Simulation summary

AM05 gives MnPtNi2 in C2/m a net magnetization of 1.2 Bohr magnetons per atom. GFN1-xTB (tight binding) gives Ge4Si3C in Pm (-3.6% biaxial strain in the (100) plane) (remark: doubtful: it relaxed to a cell whose proportions differ from the given one's by over 8%) a density of states within about 0.2 eV of the Fermi energy of 0.486 states/eV per atom, a strain energy per atom of 17.10 meV per atom and a mean in-plane stress σ_∥ (positive = tensile) of -3.834 GPa. revPBE0 predicts that ordered Cd₀.₂₅Hg₀.₇₅Te in Amm2 has a calculated band-gap energy of 0.9 eV. HSE06 gives Zn₂SiO₄ in Cmc2₁ a volume per atom of 9 Å³ per atom. Experiment gives Zn2SiO4 (R-3) a volume of 12.42 Å³/atom (diffraction). HSE06 gives Ti4Ru in I4/m a density of states within about 0.2 eV of the Fermi energy of 0.925 states/eV per atom. r²SCAN predicts that HfAs2 in P4/nmm has a density of states within about 0.2 eV of the Fermi energy of 0.305 states/eV per atom. PBEsol gives Lu6N3S2O in C2/m a volume per atom of 15 Å³ per atom. HSE06 gives La₂MgSr in Fm3̄m a K_0 of 26 GPa. HSE12 gives TaSnGe₂ in Pmc2₁ a lowest zone-center optical phonon frequency (negative if imaginary) of 11.19 cm^-1. HSE06 gives Cu₃RhTi₄ in P4mm a ΔE_f of -0.3 eV atom⁻¹. HSE12s predicts that Au4ZrS4 in I-42m has a calculated band-gap energy of 0.8 eV. r²SCAN predicts that ordered In₀.₇₅Al₀.₂₅P₀.₅As₀.₅ in Pmm2 (remark: without LO-TO splitting) has a highest optical phonon frequency at Γ of 386 cm^-1.